Computed values

| compound | space group | theory | calculated electronic band gap [eV] | measured |
|---|---|---|---|---|
| hexagonal MoP | - | r²SCAN+D4 | 0.00 | band gap = 0 eV (a metal, no gap) |
| tetragonal Be2TeSe | I-42d | DD-r²SCANH with spin-orbit coupling | 3.19 | - |
| tetragonal lithium zinc aluminum sulfide (LiZn2AlS4) | I-4 | DFT-HSE06 | 4.04 | - |
| rhombohedral magnesium mercury selenide (Mg5Hg3Se16) | R-3 | r²SCAN+rVV10 | 0.70 | - |
| La3BiO3 | C2/c | DFT-HSE06 | 0.00 | - |
| cubic ReTeSe | F-43m | DFT-HSE06 | 0.63 | - |
| orthorhombic GaSbS | Pbam | DFT-HSE06 | 1.67 | - |
| tetragonal indium aluminum antimonide (InAlSb2) | P-4m2 | G0W0 with spin-orbit coupling | 1.17 | - |
| Mg2AsI6Br | P-3 | DFT-HSE06 | 3.32 | - |
| trigonal lithium thorium arsenide (Li2ThAs2) | P-3m1 | DFT-r2SCAN | 1.41 | - |
| cubic intermetallic MnNi7 | Fm-3m | DFT-r2SCAN | 0.00 | - |
| B2 ScRu | - | DFT-r2SCAN | 0.00 | - |